Crystal  Space group  System  Theory  Remark  Ionization potential [eV]  measured
BiSb3Te6  P21/m  (010) surface, 4.3 Å film  r2SCAN meta-GGA  -  5.2  -
ceria (CeO2)  Fm-3m  (111) surface, 15.6-Å-thick slab  r2SCAN+SOC  -  6.6  CeO2 (Fm-3m): ionisation energy 7.7 eV (film, (111) face, photoelectron spectroscopy)
AsP3  Cm  sheet, 1 ML  r2SCAN+rVV10  doubtful  6.3  -
BaS3V  C222_1  (110) surface, 11.4-Å-thick slab  HSE06 hybrid DFT  doubtful: the result may have an error that comes from the set-up or the analysis  4.8  -
Al2Se3  -  (110) film, ~7 Å thick  DFT (PBEsol)  -  6.2  -
GeI2La2  P-3m1  sheet, layer count 2  PBEsol+D3  -  4.8  -
GeSi  P-6m2  (0001) surface, 12.9 Å thick hydrogen-passivated film  DFT (PBEsol)  -  4.4  -
Br2NbO  P-1  sheet, 1 ML  rev-vdW-DF2  -  5.9  -
wurtzite-derived Mg2SbN3  Cmc21  (100) surface, 5.1 Å film  HSE12  -  5.6  -
Cu3Se2Tl  C2/m  (110) surface, 11.1-Å-thick slab  DFT (PBEsol)  -  4.5  -
Ba2SrWO6  C2/m  (010) surface, 6.0 Å film  r2SCAN+D3(BJ)-ATM  -  4.6  -
O6Ta2V  P-31m  (11-20) surface, 10.3-Å-thick slab  HSE06 hybrid DFT  -  5.3  -
Hf3S5Se5Zr2  Cm  sheet, layer count 2  r2SCAN+rVV10  -  6.1  -
Rb2PdH4  P42/mnm  (100) surface, 11.6 Å film  r2SCAN+D3(BJ)  -  4.5  -
BaCuFS  P4/nmm  (100) surface, 16.1-Å-thick slab  r2SCAN meta-GGA  -  3.2  -
Cd3Mg2S3Se2  R3m  (11-20) surface, 8.3-Å-thick slab  r2SCAN+D4  -  6.1  -